Simulation summary

formula & symmetry & system & functional & result & experiment \\
\hline
orthorhombic BeF4LiNa & Pnma & - & r2SCAN & mean atomic volume 10.8 Å³/atom & - \\
orthorhombic CoMoO6Te & P2_12_12 & - & r²SCAN+U+rVV10 & maximum local magnetic moment 2.61 μB; Js 0.00 T; magnetic energy difference ΔE = E_other − EFM (lowest-energy other order) -12 meV per magnetic atom & ordered moment = 3.444 μB (single crystal, for Co, 5 K, single-crystal neutron diffraction) \\
hexagonal GeSi5Y3 & P-62m & - & r²SCAN, from the optical spectrum & free-carrier plasma frequency ωp 6.41 eV & - \\
TlGeTe2 & P-421m & (110) surface & r²SCAN+rVV10 & surface energy γ 0.24 J m⁻² & - \\
rhombohedral In3MgSb3Te & R3m & - & HSE06 & theoretical band gap 0.90 eV & - \\
hexagonal Ir2LiSi2Sn & P6_3/mmc & - & r2SCAN & heat of formation -0.55 eV/atom & - \\
monoclinic Al5BeHfLa4O24ReSr4 & Cm & - & r2SCAN & calculated density 6.49 g/cm^3; cohesive energy Ec 6.41 eV/atom & - \\
monoclinic ordered PtTe0.25Se0.75 & Cm & - & vdW-DF3-opt2 & magnetic moment 0.00 μB/atom & - \\
hexagonal boron trifluoride & P6_3/m & - & BSE on r²SCAN & B K-edge XLD 34.80 Mb & - \\
monoclinic Al5GaTe9 & Cm & - & r2SCAN & mean atomic volume 32.7 Å³/atom & - \\
Mg3W3Si4O10S6F2 & P-1 & - & DD-r²SCANH with spin-orbit coupling & theoretical band gap 2.49 eV & - \\
trigonal Ag2Co3CuO6 & P-3m1 & - & r²SCAN+U & mean atomic volume 10.6 Å³/atom & - \\
Li4Pd & I4/m & - & r2SCAN & heat of formation -0.20 eV/atom & - \\
monoclinic AgGeMg2PdSb & P2_1/m & - & r²SCAN+rVV10 & spectral width of the hyperbolic region 0.00 eV; chroma 4; lightness L* 74; colour coordinate a* -2; b* component in CIE L*a*b* color space -3; lowest plasma energy ħω_p over all polarisations 3.12 eV & - \\
calcium ferrite-type CaAl2O4 & Pnma & - & r2SCAN & pressure derivative of the highest zone-centre vibrational frequency 3.40 cm⁻¹ per GPa; mode Grüneisen parameter γi for the highest zone-centre optical mode 0.88; Raman pressure coefficient ∂ω/∂p (highest-frequency Raman line) 3.82 cm⁻¹ per GPa; γ_min for Γ-point modes with ω > 50 cm⁻¹ 0.86; B (hydrostatic compression) 205 GPa; highest Γ-point phonon frequency without LO–TO splitting 796 1/cm & - \\
rhombohedral LuO6TaV2 & R3 & - & r²SCAN+U & magnetic moment 0.00 μB/atom & - \\
monoclinic MgN6Zr4 & C2/m & temperature: 300 & PBEsol & κL in the highest-conductivity direction (BTE, PBEsol, 300 K) 7.44 W m-1 K-1; average lattice thermal conductivity of the isotopically pure crystal at 300 K (BTE, PBEsol) 6.11 W m-1 K-1; PBEsol-BTE ratio of four-phonon to total scattering for heat-transporting modes at T = 300 K 19.4 %; thermal-conductivity-weighted median phonon mean free path Λ50 at 300 K (Boltzmann transport, PBEsol) 33.6 nm; a-axis lattice thermal conductivity at 300 K (BTE, PBEsol) 6.77 W m-1 K-1; b-axis lattice thermal conductivity κ_lat at 300 K (PBEsol, phonon BTE) 4.18 W m-1 K-1 & - \\
PaTa2B3O12 & P-1 & - & r2SCAN & G-modulus 128 GPa; Young's modulus (Y) 329 GPa & - \\
hexagonal AgAl5 & P6_3/mmc & - & r²SCAN, for the best-conducting or the mean polarisation & first plasmon energy Ep (best-conducting or mean polarisation) 15.24 eV & - \\
chalcopyrite zinc tin arsenide & I-42d & - & HSE06 & heat of formation -0.25 eV/atom & formation enthalpy = -58.6 kJ/mol \\
hexagonal Hf2Ir3TiZn3 & P6_3/mmc & - & a learned potential, on a structure that the potential relaxed and DFT didn't & volume of the MLFF-optimized structure without DFT optimization 15.61 Å³/atom; formation energy from a machine-learning potential on its own relaxed structure without DFT relaxation -0.523 eV/atom; ΔE_MLIP vs. competing phases (MLIP-relaxed, not DFT-relaxed) 208 meV/atom & - \\
monoclinic Cu3S2Tl & C2/m & - & strained cells' levels (r²SCAN, without spin-orbit coupling) & hole deformation potential 1.0 eV & - \\
rhombohedral Ag2CoIO6 & R3 & - & r²SCAN+U & magnetic moment 0.00 μB/atom & - \\
monoclinic Br2CsInO4W & C2/m & temperature: 300 & Boltzmann equation in r²SCAN & mean relative phonon linewidth at 300 K (BTE, r2SCAN) 8.92 % & - \\
NaCoPtO4 & Pmmn & - & r2SCAN & G-modulus 43 GPa; Young's modulus (Y) 112 GPa & - \\
cubic InPt2Sc & Fm-3m & - & r2SCAN & G-modulus 27.6 GPa; Young's modulus (Y) 78.2 GPa & - \\
monoclinic Ge2Te3 & C2 & - & r²SCAN+rVV10 & magnetic moment 0.00 μB/atom & - \\
rhombohedral Li3Pd2 & R-3m & - & r2SCAN & line resistivity at 8 nm linewidth and 300 K (square cross-section, r2SCAN) 16.4 uOhm cm & - \\
Cu2HgSiSe4 & Pmn21 & (010) surface & r2SCAN & ionisation energy 5.08 eV & - \\
monoclinic B5Y2 & P2_1/c & - & r2SCAN & G-modulus 103 GPa; Young's modulus (Y) 245 GPa & - \\
trigonal CaHfO6Te & P312 & wavelength: 193, thickness: 2000, diameter: 80, bias: 5, gap: HSE06, bands: semilocal & HSE06, with r²SCAN's spin-orbit correction & theoretical photodiode band gap 4.63 eV & - \\
TaNb2Se & P4/nmm & - & PBEsol & heat of formation -0.42 eV/atom & - \\